First-principles data

With HSE, we obtain for double perovskite Ca2MnWO6 (remark: with a line 97% as strong at 348 cm⁻¹) a wavenumber of the most intense infrared band calculated with HSE06 of 566 cm^-1. With the Boltzmann equation for a metal (on r2SCAN's electron-phonon coupling, with PBEsol's spin-orbit correction), we obtain for Sr2IrO3 (Immm) an electron mean free path λ at 300 K (r2SCAN, with any SOC correction) of 20.9 nm, a resistivity due to electron-phonon scattering at 300 K of 11.94 μΩ-cm, a ρ(300 K) for 8 nm × 8 nm wire (r2SCAN, SOC-corrected where applicable) of 4.4 μΩ-cm, a Drude relaxation time at 300 K (r2SCAN, with any spin-orbit correction) of 42.5 fs, a ρ_max/ρ_min over directions (r2SCAN, SOC-corrected where applicable) of 1359.12 and a phonon-limited resistivity at 300 K along the most conductive direction (r2SCAN, with any spin-orbit correction) of 3.99 μΩ-cm. Calculations on eitelite Na2Mg(CO3)2 with HSE yield a theoretical band-gap energy of 6.61 eV. Calculations on Cu2CdSiSe2S2 (C2) (temperature: 600, carriers: holes, doping: 19) with r2SCAN's bands with HSE06's correction to the gap (with spin-orbit coupling) yield a theoretical E_g (with SOC) of 1.87 eV. With r²SCAN, we obtain for BaMg3GeN4 (Cm) a shear elastic modulus of 75 GPa and a Young's modulus E of 184 GPa. Calculations on Ba10(PO4)6S (P-3) with r²SCAN yield a crystal density of 4.68 g/cm³, an E_compound − E_competing phases of 11 meV/atom and a cohesive energy (E_coh) of 5.83 eV per atom. With HSE, we obtain for Li3NbS4 (P-43m) (temperature: 300) a HSE06 BTE lattice thermal conductivity κ_L in the best-conducting direction at 300 K of 2.15 W/(m·K), a Tr(κ_L)/3 of the isotope-pure crystal at 300 K from the phonon Boltzmann equation with HSE06 of 2.15 W/(m·K), a four-phonon scattering fraction for heat-carrying phonons at 300 K (BTE, HSE06) of 32.8 %, a mean free path above which phonons carry half of the heat at 300 K (Boltzmann transport, HSE06) of 24.0 nm, an a-axis lattice thermal conductivity at 300 K (BTE, HSE06) of 2.15 W/(m·K) and a κ_L along b at 300 K (BTE, HSE06) of 2.15 W/(m·K). With HSE06+D3, we obtain for GdSbTe3 (R3m) a four-phonon scattering fraction for heat-carrying phonons at 300 K (BTE, HSE06) of 5.8 % and a mean free path above which phonons carry half of the heat at 300 K (Boltzmann transport, HSE06) of 31.3 nm. Calculations on SrSiO3 (Pm-3m) with r²SCAN yield a formation energy from the elements of -2.99 eV per atom. When SrSiO3 (C2/c) is measured, the formation enthalpy is -1633.9 kJ/mol (298 K). With r²SCAN, we obtain for Dy2Ni12As7 (P-6) a volume of 13.5 A^3/atom. Calculations on AgMnVO4 (Pnma) with r2SCAN+U yield a maximum local magnetic moment of 4.15 μ_B, a spontaneous magnetization of 0.00 T and an energy advantage of parallel spin alignment over the best alternative arrangement of -5 meV per magnetic atom. With derived from AMSET without the carriers' screening of phonons (r2SCAN's bands fitted to HSE06's, with spin-orbit coupling), and from the phonons' Boltzmann equation (r2SCAN), we obtain for CuZn2GaTe4 (I-42m) a ZT_max (p-type, T = 900 K, κ_ph scaled from 300 K) of 0.5. With r²SCAN, we obtain for YRuB2 (Pnma) a Fermi-surface variation of the superconducting energy gap Δ calculated with r2SCAN of 45 %, a superconducting coherence length in the clean limit of 4.6 nm, a clean-limit London penetration depth (r2SCAN) of 138 nm, a λ⟨ω²⟩ (r2SCAN) of 1566 meV² and a logarithmic average phonon frequency ω_log in r2SCAN of 25.5 meV. Calculations on the (110) surface of RbNbO3 (rubidium niobate) (P4mm) with r²SCAN (remark: may be polar) yield a surface energy σ of 2.09 J m-2. With r2SCAN+U, we obtain for LiAl(CO3)2 (R-3) a theoretical smallest direct gap of 6.11 eV. Calculations on Sr2Ag5Al5 (Pmmm) with r2SCAN with the coupling to phonons yield a linear specific heat coefficient γ_el (r2SCAN, incl. any SOC correction) of 14.85 mJ/(mol K²). With r²SCAN, we obtain for Ti3C2N (Immm) a K_0 of 276 GPa. Calculations on Al2VO5 (Cmcm) with HSE06, on the structure from r2SCAN+U yield an electronic part of the relative permittivity (ε_el) of 3.91. Calculations on SrAu2O4 (I41/a) (temperature: 300) with HSE yield a HSE06 BTE lattice thermal conductivity κ_L in the best-conducting direction at 300 K of 15.79 W/(m·K), a Tr(κ_L)/3 of the isotope-pure crystal at 300 K from the phonon Boltzmann equation with HSE06 of 13.35 W/(m·K), a four-phonon scattering fraction for heat-carrying phonons at 300 K (BTE, HSE06) of 5.4 %, a mean free path above which phonons carry half of the heat at 300 K (Boltzmann transport, HSE06) of 71.8 nm, an a-axis lattice thermal conductivity at 300 K (BTE, HSE06) of 12.10 W/(m·K) and a κ_L along b at 300 K (BTE, HSE06) of 12.10 W/(m·K). With r2SCAN+rVV10, we obtain for K2Cu3US5 (Cmcm) a theoretical band-gap energy of 0.00 eV. Calculations on NdNiCl (P-3m1) with r2SCAN+rVV10 yield an a-axis lattice thermal conductivity at 300 K (r2SCAN, phonon BTE) of 6.06 W/(m·K), a b-axis lattice thermal conductivity at 300 K from the Boltzmann transport equation with r2SCAN of 6.06 W/(m·K), a κ_L along c at 300 K (r2SCAN-BTE) of 0.87 W/(m·K), a Λ_50 at 300 K (phonon BTE, r2SCAN) of 29.7 nm, a mean κ_lat at 300 K with no phonon–isotope scattering (r2SCAN phonon BTE) of 4.41 W/(m·K) and a relative weight of four-phonon processes in the scattering of heat-conducting phonons at 300 K (r2SCAN Boltzmann transport) of 5.0 %. With r²SCAN, we obtain for TiCuIn (Cmcm) a solar absorptance α_s (flat surface) of 47 %, a luminous transmittance in daylight (10 nm film) of 25 %, a LSPR quality factor −ε′/ε″ (λ = 633 nm) of 0.00, an optical reflectance for 633 nm light of 51 %, an imaginary part of the interband dielectric function averaged over 800–2500 nm of 32.4 and an average 700–1350 nm optical absorption per particle volume for a small spherical nanoparticle in water of 5.3 μm² per μm³. With r2SCAN+U, we obtain for Cu11Nb6O26 (P-1) a net magnetization of 0.00 μB/atom. With r2SCAN+rVV10, we obtain for LaHg2Te (Cmcm) a net magnetization of 0.00 μB/atom. Calculations on Ba2BiInSe5 (Cmc2_1) with r2SCAN+rVV10 yield a crystal density of 6.04 g/cm³, an E_compound − E_competing phases of -24 meV/atom and a cohesive energy (E_coh) of 4.03 eV per atom. Experiment gives Ba2BiInSe5 (Cmc21) a density of 6.049 g/cm³ (single crystal, 293 K, X-ray density, single-crystal X-ray diffraction). Calculations on alpha-gallium sesquioxide (R-3c) (gap: G0W0, wavelength: 193, thickness: 500) with r2SCAN with independent particles and G0W0's gap, at long wavelengths yield a static refractive index in the independent-particle approximation of 1.88 and a zero-frequency birefringence at the independent-particle level of 0.026. In experiments on Ga2O3 (R-3c), the refractive index is 2.01 (film, 269 nm, at 633 nm, spectroscopic ellipsometry). Calculations on K2Zr2O5 (Pnna) with r²SCAN yield a theoretical smallest direct gap of 4.53 eV. With r²SCAN, we obtain for ScAlGe (Cmcm) a λ⟨ω²⟩ (r2SCAN, with any SOC correction) of 190 meV² and a logarithmic average phonon frequency ω_log in r2SCAN, including any spin-orbit correction of 21.2 meV. With r2SCAN+U, we obtain for Zn2Fe3GaO8 (R-3m) (remark: without LO-TO splitting) a maximum zone-center phonon frequency (no LO-TO splitting) of 673 cm^-1. With r2SCAN+rVV10, with independent particles, we obtain for CuInTe2 (copper indium ditelluride) (I-42d) (gap: own, wavelength: 248, period: 100, width: 30, height: 150) a refractive index n of the film at 248 nm of 2.26 and an imaginary refractive index k of the film at 248 nm of 2.35. Calculations on NbO(PO4) (niobium oxide phosphate) (Cc) with r²SCAN yield a total (electronic + ionic) dielectric constant of 12.2. Calculations on LuHf4N5 (I4/m) with r²SCAN yield a volume of 11.8 A^3/atom.